First-principles data

Task: estimate the DFT-PBE result for AuCuFe2Bi2 (P-4m2).
Answer: average volume per atom 18.7 A^3/atom

Task: estimate the DFT-PBE result for L12 Fe3Ge.
Answer: average volume per atom 12.1 A^3/atom
When Fe3Ge (P63/mmc) is measured, the volume is 12.21 Å³/atom (diffraction).

Q: What does DFT-PBE give for Li2GaAlGe2 (F-43m)?
A: The average volume per atom is 18.4 A^3/atom.

Q: What does MACE-MPA-0 (machine-learned potential) give for LuNi2B2C (lutetium nickel borocarbide) (I4/mmm)?
A: The average volume per atom is 10.5 A^3/atom.